MN12-L run on hexagonal cesium magnesium trichloride [P6_3/mmc] finished: theoretical band gap = 5.6 eV; vs measured: band gap = 8.5 eV
GW (G0W0@HSE06) run on RbSr2TaO5 [Immm], on the lattice of RbBa2TaO5 finished: theoretical band gap = 5.2 eV
DD-RSH-CAM run on ordered Mg0.5Hg0.5S [R-3m], pressurized to 2 GPa finished: theoretical band gap = 2.8 eV
CAM-B3LYP run on ordered Ge0.5Si0.5O2 [Cmmm], in the SnSiO4 lattice finished: theoretical band gap = 6.2 eV
HSE06 run on Cu2Ga2Al [P-3m1] finished: theoretical band gap = 0.0 eV
DD-RSH-CAM run on In2Ga3AlAs6 [P-4m2] finished: theoretical band gap = 1.0 eV
LDA run on V5Au [Cmmm] finished: theoretical band gap = 0.0 eV
HISS run on MgLa2Y [I-4m2] finished: theoretical band gap = 0.0 eV
MVS run on BeCuGaSe3 [Cm] finished: theoretical band gap = 1.7 eV
HSE06+D3(BJ) run on ordered PtS0.5Se1.25Te0.25 [P3m1], biaxial ε∥ = +0.5%, (0001) plane (remark: doubtful: it relaxed to a cell whose proportions differ from the given one's by over 8%) finished: theoretical band gap = 0.0 eV
HSE06 run on Al3PAsSb [C222], uniaxial [010] strain of -3%, laterally clamped finished: theoretical band gap = 1.5 eV
PBEsol run on W3Mn [Fm-3m] finished: theoretical band gap = 0.0 eV